Computed values

Crystal, Symmetry, Case, measured, Functional, Remark, Result
wurtzite GaN with La on 33.3% of the cation sites, -, "(0001) film at 0% biaxial strain, one quasi-random Ga32La16N48 cell", -, DFT (PBEsol), not checked against measurements, a 3.431 Å; c-axis lattice parameter 5.507 Å
"Ca/Nb co-doped zinc-blende GaN (4.17% Ca and 2.08% Nb, as fractions of cation sites)", -, "zero stress, one Ga45Ca2NbN48 special quasirandom structure (SQS)", -, r2SCAN meta-GGA, not checked against measurements, a 4.538 Å
wurtzite AlN with Ca on 8.33% of the cation sites and Ti on 8.33% of the cation sites, -, "(0001) film at +3% biaxial strain, one quasi-random Al40Ca4Ti4N48 cell", -, r2SCAN+rVV10, not checked against measurements, a 3.275 Å; c-axis lattice parameter 4.890 Å
a (001) superlattice of rutile TiO2 and SiO2, -, "7 and 1 cation planes in turn, stress-free, space group C2/m, the ideal rutile cell's axes a ≤ b", -, r2SCAN+rVV10, not checked against measurements, lattice constant a 4.536 Å; length of lattice vector b 4.536 Å; c-axis lattice constant 2.922 Å; V/Z 30.07 Å3; largest departure of a unit-cell angle from 90° 0.1 degrees
Cu2As, P4/nmm, -, "a = 3.788, c = 5.942 Å", RPBE, -, lattice constant a 3.8631 Å; c-axis lattice parameter 5.9968 Å
"Zn/Hf co-doped zinc-blende AlN (8.33% Zn and 8.33% Hf, as fractions of cation sites)", -, "zero stress, one Al40Zn4Hf4N48 special quasirandom structure (SQS)", -, r2SCAN meta-GGA, not checked against measurements, a 4.436 Å
layered hexagonal (held flat) Al0.75Sc0.25N with Be on 6.25% of the cation sites and compensating vacancies on 2.08% of the N sites, -, "stress-free, one quasi-random Al33Sc12Be3N47 cell", -, DFT (PBEsol), not checked against measurements, a 3.396 Å; c-axis lattice parameter 4.223 Å
anatase TiO2 with 1 La for Ti and 1 Cl for O in 8 formula units, -, "lowest arrangement found, stress-free, space group Cm, the ideal anatase cell's axes a ≤ b", -, DFT (PBEsol), not checked against measurements; the anatase cell is partly reconstructed; its symmetry isn't settled, lattice constant a 3.740 Å; length of lattice vector b 4.220 Å; c-axis lattice constant 9.906 Å; V/Z 38.98 Å3; largest departure of a unit-cell angle from 90° 4.0 degrees
B2 CuSc, -, -, "a = 3.256 Å (CsCl type, 298 K)", r2SCAN meta-GGA, -, lattice constant a 3.2369 Å
Zr9Ni11 intermetallic, I4/m, -, "a = 9.881, c = 6.613 Å (polycrystal, powder XRD)", r2SCAN meta-GGA, -, lattice constant a 9.934 Å; c-axis lattice parameter 6.431 Å
Ge-doped polar orthorhombic ZrO2 (Pca2₁) with Ge on 6.25% of cation sites, -, "(111) film, 0% biaxial strain, one Zr30Ge2O64 SQS", -, DFT (PBEsol), not checked against measurements, a 5.288 Å; unit-cell dimension along the b axis 5.023 Å; c-axis lattice parameter 5.050 Å
"Zn/Zr co-doped zinc-blende GaN (12.5% Zn and 12.5% Zr, as fractions of cation sites)", -, "zero stress, one Ga36Zn6Zr6N48 special quasirandom structure (SQS)", -, r2SCAN meta-GGA, not checked against measurements, a 4.573 Å